Computed values

With PBEsol, we obtain for a 2D sheet of gallium(II) selenide (-1% equibiaxial in-plane strain) a computed band gap of 2.4 eV. With r2SCAN+rVV10, we obtain for Mo4SSe4Te3 [P3m1] (+3% biaxial strain in the (0001) plane, other dimensions held) (remark: without LO-TO splitting) a highest zone-center phonon of 389 cm⁻¹. Experimentally, Ni (Fm-3m) has a saturation moment per atom of 0.61 μB (fcc, 0 K). With PBE, we obtain for fcc nickel a magnetic moment of 0.6 μB per atom. Calculations on W2MoSi6 [C222] with PBEsol (remark: doubtful) yield a shear modulus (Hill average) of 158.4 GPa, a Young's modulus (Hill average) of 386.5 GPa, a Poisson's ratio (Hill average) of 0.220, a longitudinal speed of sound in a polycrystal of 7.103 km/s, a transverse speed of sound in a polycrystal of 4.254 km/s and an elastic Debye temperature of 591.0 K. With HSE03, we obtain for ZrSn3S8 [R-3m] a computed smallest direct gap of 1.399 eV. Calculations on Ga3Al3P2As4 [P3m1] (strained +3.38% in shear between [1-100] and [0001]) with GFN1-xTB (tight binding) yield an energy relative to the unstrained cell of 2.048 meV/atom and a shear stress of 0.862 GPa. Calculations on a 2D sheet of GeSb2SeTe3 (uniaxial Δa/a_0 = +0.5%, with a the shortest lattice vector) with HSE06 (remark: doubtful: the k-points may have missed a band edge, or a crossing of bands) yield an ionization energy of 5.1 eV. Calculations on WMoSSe3 [P3m1] with rVV10 yield a formation energy of -0.6 eV per atom. Calculations on Ag2Cd [P6_3/mmc] with PBEsol yield a volume of 19 Å³ per atom. With PBEsol, we obtain for WMn3Zn4 [P4/mmm] a magnetic moment of 1.2 μB per atom. Calculations on CdMnSe2 [Cm] (+1.5% [001] uniaxial strain) with PBEsol yield a largest spin moment on one atom of 4.144 μB, an energy relative to the unstrained cell of 0.719 meV/atom and a uniaxial stress, positive in tension of 0.622 GPa. Calculations on Ga2PSb [P3m1] with LDA (remark: doubtful) yield a density of states within about 0.2 eV of the Fermi level of 0.058 states/eV per atom. Calculations on Li4SrN2 [I4_1/amd] (-1.5% (001) biaxial strain) with PBEsol (remark: doubtful) yield a hole mass (harmonic mean over directions) of 4.059 m_e. With PBEsol, we obtain for NbMoAs2 [Pmm2] (+1% (010) biaxial strain) a computed band gap of 0.0 eV. Measurements on unstrained SiO2 (P42/mnm) find an optical gap of 8.75 eV (single crystal, 290 K, optical absorption threshold). With HSE06@PBE, we obtain for alpha-quartz silicon dioxide [P3_221] (+1% (0001) biaxial strain) a computed smallest direct gap of 8.049 eV. With LDA, we obtain for SnSi4CGe4 [R3m] (at a pressure of 6 GPa) a volume of 19 Å³ per atom. With PBEsol, we obtain for CuPt-ordered In2AsSb (+0.75% (10-10) biaxial strain) a volume of 32 Å³ per atom. When BaSi2 (orthorhombic, Pnma) is measured, the highest zone-centre phonon is 486 cm⁻¹ (film, Raman microscopy). Calculations on cubic BaSi2 [P4132] with PET-OMat-S (machine-learned potential) (remark: without LO-TO splitting) yield a highest zone-center phonon of 330 cm⁻¹. With LDA, we obtain for Ag3In [P-3m1] (-1.2% (0001) biaxial strain) a lowest optical phonon at the zone centre (negative if imaginary) of 51.17 cm⁻¹. Calculations on BiSbTe3 [Pmc2_1] (+1.6% (001) biaxial strain) with PET-OMAD-S+D3(BJ) (machine-learned potential) yield an energy relative to the unstrained cell of 3.112 meV/atom and a mean in-plane stress, positive in tension of 1.038 GPa. Calculations on KNaMnF4 [I4mm] with PBEsol (remark: doubtful) yield a hole mass (harmonic mean over directions) of 6.140 m_e and a largest spin moment on one atom of 4.021 μB. In experiments on HgF2 (fluorite type, Fm-3m) at ambient pressure, a = 5.54 Å. With PBEsol, we obtain for HgF2 [Fm-3m] (at 5 GPa) a lattice constant a of 5.468 Å, a density of 9.692 g/cm³, a mean distance to the nearest neighbour of 2.368 Å, a shortest distance from F to its first shell of neighbours of 2.368 Å, a longest distance from F to its first shell of neighbours of 2.368 Å and a change in volume of -4.270 %. With SevenNet-0 (machine-learned potential), we obtain for SnSi3 [R3m] (constrained to the GeSi3 lattice) a lowest optical phonon at the zone centre (negative if imaginary) of 104.0 cm⁻¹. Calculations on La2Si2O7 [P21/m] with r²SCAN yield a computed band gap of 5.5 eV.